Calculated properties

## RhAg4 in I4/m, +2.4% uniaxial strain along [001]
r2SCAN results
lattice parameter a: 6.302 angstrom
lattice constant c: 4.168 angstrom
mass density: 10.72 g/cc
nearest-neighbor distance averaged over all atoms: 2.804 angstrom
minimum first-shell coordination distance d$_{min}$ of Rh: 2.817 angstrom
longest center-to-vertex distance in the Rh coordination polyhedron: 2.875 angstrom

## AgCuPS$_{4}$ in I-4
LDA results
minimum optical phonon frequency ω$_{min}$ at the Γ point (imaginary modes negative): 60.05 cm⁻¹

## HfZrAl in Pm
HISS results
near-Fermi-level density of states (DOS, window half-width ≈ 0.4 eV): 0.416 states/eV per atom
ΔH$_{mix}$ relative to Zr$_{2}$Al (P-62m) and Hf$_{2}$Al (P-62m): 11.78 meV/atom

## SrYSn$_{4}$ in I-4m2
OFR2 results
mean atomic volume: 29.8 Å^3/atom

## SBr in Aea2, at 2 GPa
r2SCAN+D3(BJ) results
calculated minimum vertical band gap: 2.168 eV

## NaIn3 in I4/mmm
r2SCAN results
minimum optical phonon frequency ω$_{min}$ at the Γ point (imaginary modes negative): 69.52 cm⁻¹

## cubic boron arsenide in F-43m, -0.8% uniaxial strain along [110]
LDA results
mean atomic volume: 13.2 Å^3/atom
expt.: unstrained BAs (F-43m): volume 13.63 Å³/atom (diffraction)

## YZr$_{2}$Al$_{6}$ in P6/mmm
PBEsol results
elastic stiffness coefficient c$_{33}$: 160.9 GPa
elastic stiffness coefficient c$_{44}$: 88.94 GPa
Poisson's ratio ν$_{H}$ in the Hill approximation: 0.202
aggregate compressional wave velocity V$_{P}$: 6.859 km s⁻¹
aggregate shear-wave velocity V$_{S}$: 4.190 km s⁻¹
Θ$_{D}$ (elastic): 521.1 K

## SbF3 in Ama2, at 1.5 GPa
GW (G₀W₀@PBEsol) results
remark: doubtful: the step to a band edge, which was taken from another method's bands, may not hold here
calculated bandgap energy: 6.73 eV
expt.: SbF3 (Ama2) at ambient pressure: optical gap 4.3 eV (UV-vis-NIR absorption edge)

## MnNiAl in P4/nmm
PBEsol results
mean atomic volume: 11.3 Å^3/atom

## Cs$_{2}$RbIrH$_{6}$ in Fm-3m
BEEF-vdW results
modulus of rigidity (Hill average): 11.76 GPa
VRH-averaged elastic modulus E: 29.64 GPa
elastic stiffness coefficient c$_{11}$: 35.23 GPa
elastic stiffness coefficient c$_{12}$: 13.27 GPa
elastic stiffness coefficient c$_{44}$: 12.31 GPa
Poisson's ratio ν$_{H}$ in the Hill approximation: 0.260

## Sn$_{2}$PbC in I-42d
MS2 results
remark: doubtful: it includes the strain energy of another functional's geometry
formation energy: 0.67 eV/atom

## BaNi in P63/mmc
HSE06 results
remark: without LO-TO splitting
highest phonon wavenumber at q = 0 (without LO–TO splitting): 208 cm⁻¹

## PbHfO3 in R3m
HSE06 results
calculated bandgap energy: 4.09 eV
expt.: PbHfO3 (perovskite, Pbam): band gap 3.4 eV (optical measurement)

## Ga6N5As in P31m
r2SCAN results
minimum optical phonon frequency ω$_{min}$ at the Γ point (imaginary modes negative): 117.1 cm⁻¹

## L12 Ni$_{3}$Ge in Pm-3m
OFR2 results
mean atomic volume: 11.0 Å^3/atom

## In3AlSb2As2 in Pmm2
MACE-MPA-0 (machine-learned potential) results
mean atomic volume: 31.1 Å^3/atom

## MgGeF6 in Fm-3m, on the lattice of MgTiF6
SOGGA results
remark: without LO-TO splitting
highest phonon wavenumber at q = 0 (without LO–TO splitting): 637 cm⁻¹

## In$_{2}$Ga$_{2}$BN$_{5}$ in I-4m2
r2SCAN results
formation energy: -0.21 eV/atom

## LiCu$_{2}$VSe$_{4}$ in P-42m
r2SCAN results
remark: without LO-TO splitting
highest phonon wavenumber at q = 0 (without LO–TO splitting): 413 cm⁻¹

## Na3SbS4 in I-43m
PBEsol results
formation energy: -0.78 eV/atom

## TaHfW3 in I4mm
r2SCAN+rVV10 results
formation energy: 0.00 eV/atom

## NiAg$_{2}$Si in I-4m2
PBEsol results
remark: without LO-TO splitting
highest phonon wavenumber at q = 0 (without LO–TO splitting): 221 cm⁻¹

## CaSn$_{2}$Se$_{3}$ in Immm, +2.25% shear strain between [001] and [010]
r2SCAN results
remark: doubtful: the cell may not be fully relaxed
minimum optical phonon frequency ω$_{min}$ at the Γ point (imaginary modes negative): -34.39 cm⁻¹
⟨ε$_{∞}$⟩: 15.80

## ordered FrRb$_{3}$Te$_{1.5}$Se$_{0.5}$ in Fmm2
PET-MAD-S 1.6 (machine-learned potential) results
formation energy: -1.20 eV/atom

## Ca2Au2Ga in C2/m
PET-OMat-S (machine-learned potential) results
mean atomic volume: 23.8 Å^3/atom

## ScZr$_{4}$In in Cmmm
HSE06 results
calculated bandgap energy: 0.00 eV

## HgBe$_{4}$S$_{5}$ in I-4m2
PBEsol results
bulk elastic modulus: 89 GPa

## Mg2SnSiN4 in I-42m, at 8 GPa
DD-RSH-CAM results
calculated bandgap energy: 3.70 eV

## TiNi$_{2}$B$_{2}$ in I4/mmm
r2SCAN+rVV10 results
formation energy: -0.63 eV/atom

## 2H-TaS2 in P63/mmc, +3% uniaxial strain along [1-100], other dimensions held
rVV10 results
minimum optical phonon frequency ω$_{min}$ at the Γ point (imaginary modes negative): 23.42 cm⁻¹

## mercuric telluride in F-43m, +1.5% biaxial strain in the (110) plane
HSE06 results
calculated bandgap energy: 0.00 eV
expt.: unstrained HgTe (F-43m): band gap 0 eV (a semimetal, at an unstated temperature)